Computed values

Q: What does r2SCAN meta-GGA give for Hf2Sb3Te in No. 8?
A: The mean atomic volume is 24.9 Å^3/atom.

Q: What does HSE06 hybrid DFT give for ZnTi4N3 in P63/mmc?
A: The computed band gap is 0.00 eV.

Task: estimate the HSE06 hybrid DFT result for Ca3SbN in Pm-3m.
Answer: mean atomic volume 22.8 Å^3/atom
Experiment gives Ca3SbN (Pm-3m) a volume of 22.87 Å³/atom (diffraction).

Task: estimate the r2SCAN meta-GGA result for MoTi5N6 in No. 12.
Answer: mean atomic volume 9.6 Å^3/atom

Q: What does r²SCAN+rVV10 give for a (010)-oriented surface of GeSi2Se6 in No. 72?
A: The surface energy γ is 0.14 J m⁻².

Q: What does r²SCAN+U+rVV10 give for Mg9CuO10 in No. 12?
A: The heat of formation is -2.81 eV atom⁻¹.

Task: estimate the a hydrogen-like model (on r²SCAN's band mass) result for the Na_i defect in Ag3SbS4 in No. 31 (remark: a hydrogen-like estimate).
Answer: defect donor level below the conduction band edge 0.02 eV and depth ΔE of the deepest defect level from the closer of E_c and E_v 0.02 eV

Task: estimate the r2SCAN meta-GGA result for Mg5Sr in No. 51.
Answer: compression modulus 28 GPa